Computed values

crystal & space group & theory & remark & result & measured \\
\hline
diamond cubic Si & Fd-3m & r2SCAN meta-GGA & - & shear modulus (Hill average) 68.57 GPa; Young's modulus (Hill average) 166.5 GPa; elastic constant C11 167.8 GPa; elastic constant C12 61.55 GPa; elastic constant C44 81.34 GPa & shear modulus 63.7 GPa (300 K), Young's modulus 160 GPa (roughly), C11 166 GPa (diamond, ultrasonic wave propagation), C12 63.9 GPa (diamond cubic, single crystal, 300 K, picosecond acoustics phonon imaging), C44 79.2 GPa (293 K) \\
Mg2AsI & R3m & PET-OMat-S+D3(BJ) (machine-learned potential) & - & shear modulus (Hill average) 9.42 GPa; Young's modulus (Hill average) 25.16 GPa; elastic constant C11 58.70 GPa; elastic constant C12 33.27 GPa; elastic constant C13 8.38 GPa; elastic constant C33 33.02 GPa & - \\
ReCrO4 & Immm & MACE-MPA-0 (machine-learned potential) & - & shear modulus (Hill average) 87.20 GPa; Young's modulus (Hill average) 229.5 GPa & - \\
VNbSm2O8 & I-4 & SevenNet-0 (machine-learned potential) & - & shear modulus (Hill average) 36.43 GPa; Young's modulus (Hill average) 99.54 GPa; elastic constant C11 192.4 GPa; elastic constant C12 118.1 GPa; elastic constant C13 82.11 GPa; elastic constant C33 175.3 GPa & - \\
CrNb4C2N3 & P-6m2 & PET-OMat-S (machine-learned potential) & - & shear modulus (Hill average) 201.2 GPa; Young's modulus (Hill average) 495.7 GPa; elastic constant C11 547.6 GPa; elastic constant C12 171.3 GPa; elastic constant C13 159.8 GPa; elastic constant C33 714.6 GPa & - \\
Zn3SSeTe & P3m1 & SevenNet-l3i5 (machine-learned potential) & - & shear modulus (Hill average) 18.23 GPa; Young's modulus (Hill average) 49.02 GPa; elastic constant C11 74.03 GPa; elastic constant C12 42.91 GPa; elastic constant C13 34.74 GPa; elastic constant C33 102.1 GPa & - \\
Pb2SnTiO6 & P4mm & SevenNet-l3i5 (machine-learned potential) & - & shear modulus (Hill average) 47.34 GPa; Young's modulus (Hill average) 122.2 GPa; energy relative to the Pmm2 structure -5.25 meV/atom & - \\
Mg3SeTe2 & Imm2 & DFT (PBEsol) & - & shear modulus (Hill average) 12.70 GPa; Young's modulus (Hill average) 34.44 GPa; Poisson's ratio (Hill average) 0.356; longitudinal speed of sound in a polycrystal 3.938 km/s; transverse speed of sound in a polycrystal 1.863 km/s & - \\
SnGe & P3m1 & PET-OMat-S (machine-learned potential) & - & shear modulus (Hill average) 24.64 GPa; Young's modulus (Hill average) 61.79 GPa; elastic constant C11 74.40 GPa; elastic constant C12 27.15 GPa; elastic constant C13 20.68 GPa; elastic constant C33 91.36 GPa & - \\
ZnBeSeTe & P3m1 & MACE-MPA-0 (machine-learned potential) & - & shear modulus (Hill average) 26.55 GPa; Young's modulus (Hill average) 69.01 GPa; elastic constant C11 88.85 GPa; elastic constant C12 44.69 GPa; elastic constant C13 31.91 GPa; elastic constant C33 123.2 GPa & - \\
Ga5NP3As & Imm2 & PET-OMat-S (machine-learned potential) & - & shear modulus (Hill average) 51.63 GPa; Young's modulus (Hill average) 128.0 GPa; Poisson's ratio (Hill average) 0.240; Vickers hardness (empirical estimate) 7.796 GPa; longitudinal speed of sound in a polycrystal 5.745 km/s; transverse speed of sound in a polycrystal 3.362 km/s & - \\
Ba2ZrSnO6 & Fm-3m & rigid-ion Morse (force field) & - & shear modulus (Hill average) 96.30 GPa; Young's modulus (Hill average) 242.0 GPa; elastic constant C11 307.7 GPa; elastic constant C12 94.43 GPa; elastic constant C44 89.98 GPa; Poisson's ratio (Hill average) 0.256 & - \\
NbTaLiAgO6 & R3 & SevenNet-l3i5 (machine-learned potential) & - & shear modulus (Hill average) 34.89 GPa; Young's modulus (Hill average) 93.68 GPa; elastic constant C11 159.7 GPa; elastic constant C12 67.52 GPa; elastic constant C13 64.81 GPa; elastic constant C33 179.0 GPa & - \\
ZnCdTe2 & P3m1 & PET-OMAD-S (machine-learned potential) & - & shear modulus (Hill average) 17.28 GPa; Young's modulus (Hill average) 45.71 GPa; elastic constant C11 64.65 GPa; elastic constant C12 33.47 GPa; elastic constant C13 26.62 GPa; elastic constant C33 85.18 GPa & - \\
NaSbSeTe & R3m & PET-MAD-S 1.6 (machine-learned potential) & - & shear modulus (Hill average) 17.19 GPa; Young's modulus (Hill average) 43.64 GPa; elastic constant C11 62.07 GPa; elastic constant C12 20.96 GPa; elastic constant C13 19.52 GPa; elastic constant C33 43.84 GPa & - \\
alpha-SnO & P4/nmm & rVV10 & - & shear modulus (Hill average) 22.22 GPa; Young's modulus (Hill average) 56.11 GPa; elastic constant C11 89.74 GPa; elastic constant C12 80.42 GPa; elastic constant C13 16.39 GPa; elastic constant C33 33.25 GPa & - \\
ZrNiO3 & R3c & SevenNet-l3i5 (machine-learned potential) & - & shear modulus (Hill average) 63.19 GPa; Young's modulus (Hill average) 167.9 GPa; Poisson's ratio (Hill average) 0.328; longitudinal speed of sound in a polycrystal 6.641 km/s; transverse speed of sound in a polycrystal 3.357 km/s; elastic Debye temperature 493.2 K & - \\
wurtzite GaAs & P63mc & Tersoff (force field) & - & shear modulus (Hill average) 39.21 GPa; Young's modulus (Hill average) 99.87 GPa; energy relative to the zinc blende structure 0.00 meV/atom; Poisson's ratio (Hill average) 0.274; Vickers hardness (empirical estimate) 5.920 GPa; longitudinal speed of sound in a polycrystal 4.863 km/s & GaAs (F-43m): Young's modulus 117 GPa, Poisson's ratio 0.25, longitudinal speed of sound 5.12 km/s; GaAs (phase not stated): shear modulus 46.6 GPa (isotropic average), Knoop hardness 750 kgf/mm² (single crystal, 25 g indentation load) \\
WCrB8 & C2/m & PET-OMat-S (machine-learned potential) & - & shear modulus (Hill average) 219.0 GPa; Young's modulus (Hill average) 514.4 GPa & - \\
wurtzite InSb & P63mc & DFT (PBE) & doubtful & shear modulus (Hill average) 18.39 GPa; Young's modulus (Hill average) 47.36 GPa; elastic constant C11 63.18 GPa; elastic constant C12 29.17 GPa; elastic constant C13 18.37 GPa; elastic constant C33 76.89 GPa & InSb (F-43m): shear modulus 22.1 GPa (isotropic average of measured elastic constants); InSb (zincblende, F-43m): Young's modulus 61.9 GPa (isotropic polycrystal average) \\
ReVHf & Imma & PET-MAD-S 1.6 (machine-learned potential) & - & shear modulus (Hill average) 62.40 GPa; Young's modulus (Hill average) 167.6 GPa; Poisson's ratio (Hill average) 0.343; longitudinal speed of sound in a polycrystal 4.327 km/s; transverse speed of sound in a polycrystal 2.117 km/s; elastic Debye temperature 277.9 K & - \\
Ga2In2SSe3 & P3m1 & SevenNet-0+D3(BJ) (machine-learned potential) & - & shear modulus (Hill average) 13.32 GPa; Young's modulus (Hill average) 35.03 GPa; elastic constant C11 70.25 GPa; elastic constant C12 30.60 GPa; elastic constant C13 13.19 GPa; elastic constant C33 44.04 GPa & - \\
Bi2PdPtSc2 & R3m & SevenNet-0 (machine-learned potential) & - & shear modulus (Hill average) 18.35 GPa; Young's modulus (Hill average) 51.65 GPa; elastic constant C11 118.8 GPa; elastic constant C12 81.23 GPa; elastic constant C13 78.98 GPa; elastic constant C33 120.1 GPa & - \\
Ni8GeSi7 & Pm & PET-OMat-S (machine-learned potential) & - & shear modulus (Hill average) 59.53 GPa; Young's modulus (Hill average) 158.9 GPa & - \\